compound, symmetry, case, theory, "min. E_g^dir (G0W0, r2SCAN start) [eV]", offset of the smallest direct gap above the band gap in G0W0 starting from r2SCAN [eV], experimental value
InGa3O6, "R3, No. 146", start: r²SCAN, G0W0@r2SCAN, 4.54, 0.17, "In0.5Ga1.5O3 (alloy, monoclinic beta-Ga2O3 type (dominant), C2/m): band gap 4.55 eV (film)"
Li2Nb2Rh2TlIn, P-4m2, start: r²SCAN, G0W0@r2SCAN, 1.23, 0.33, -